trigonal HfCrN₂ (space group P3̄m1) by DFT-PBEsol -> formation enthalpy -1.02 eV/atom
monoclinic CrTa₂O₇ (space group Cm) by PBE+U -> average volume per atom 13.5 A^3/atom
Ba2AlTaO6 (space group P4/mmm) by DFT-PBEsol (remark: doubtful) -> reciprocal of the direction-averaged inverse hole effective mass 1.396 m_e
monoclinic ScAlSi₂O₇ (space group C2), under biaxial strain of -1.5% in the (100) plane by DFT-PBE -> electron effective mass m* 1.91 m_e
LiBiCl₄, two-dimensional crystal, in-plane ε_xx = ε_yy = +1.5% by PET-OMAD-S+D3(BJ) (machine-learned potential) -> strain energy 1.526 meV per atom, average in-plane stress (tensile positive) 0.374 N/m
orthorhombic OsSe₂ (space group Pnnm) by DFT-PBEsol -> VRH shear modulus G 98.10 GPa, modulus of elasticity (Hill average) 245.1 GPa, Poisson's ratio from the Hill-averaged bulk and shear moduli 0.249, polycrystalline longitudinal sound velocity 5.277 km s⁻¹, S-wave velocity of the polycrystalline material 3.050 km s⁻¹
orthorhombic ordered AlP₀.₂₅As₀.₇₅ (space group Amm2) by GW (G0W0 from PBE) -> computed band gap E_g 1.92 eV
rhombohedral SrRu₂HfO₆ (space group R32), in the SrAl₂HfO₆ lattice by DFT-PBEsol -> computed band gap E_g 0.00 eV
ω-Nb by RPBE -> near-Fermi-level density of states (DOS, window half-width ≈ 0.2 eV) 1.005 states/eV per atom, ⟨v_F⟩ 4.504 10⁵ m/s
monoclinic WTi₃ (space group P2/m) by DFT (LDA) -> average volume per atom 15.7 A^3/atom
hexagonal ordered W₀.₅Mo₀.₅Se₂ (space group P6̄m2), under biaxial strain of +2.4% in the (0001) plane by GFN1-xTB (tight binding) -> electron effective mass m* 0.93 m_e
monoclinic V₂Co₃Cu₃ (space group C2/m) by RPBE (remark: doubtful: it includes the strain energy of another functional's geometry) -> formation enthalpy 0.06 eV/atom
rhombohedral TaNb₃CB₃ (space group R3m) by MACE-MPA-0 (machine-learned potential) -> elastic stiffness coefficient c44 224.2 GPa
trigonal Mg₆S₄SeTe (space group P3m1) by SevenNet-0 (machine-learned potential) (remark: without LO-TO splitting) -> highest-frequency Γ mode without LO–TO splitting 358 cm-1
orthorhombic Ta₃NbC₃Si (space group Immm) by DFT (LDA) -> near-Fermi-level density of states (DOS, window half-width ≈ 0.2 eV) 0.432 states/eV per atom
rocksalt CsCl (space group Fm3̄m), at a pressure of 3 GPa by HSE06@PBE -> computed band gap E_g 6.30 eV [experiment: CsCl (Pm-3m) at ambient pressure: band gap = 8.3 eV]